Simulation summary

| Crystal | Space group | Method | Result | experimental value |
|---|---|---|---|---|
| Cu$_{3}$AgTi$_{2}$ | P3m1 | DFT (PBEsol) | calculated band gap 0.00 eV | - |
| In$_{2}$AsSb | P3m1 | r²SCAN+D3(BJ) | calculated band gap 0.00 eV | InAs0.50Sb0.50 (alloy, zinc blende, F-43m): band gap 0.11 eV (film, 5 K, magneto-infrared transmission) |
| InScO$_{3}$ | R3c | RPBE | calculated smallest direct gap 2.510 eV | - |
| ZrW3C4 | R-3m | DFT (PBEsol) | lowest optical phonon at the zone centre (negative if imaginary) -46.11 cm⁻¹ | - |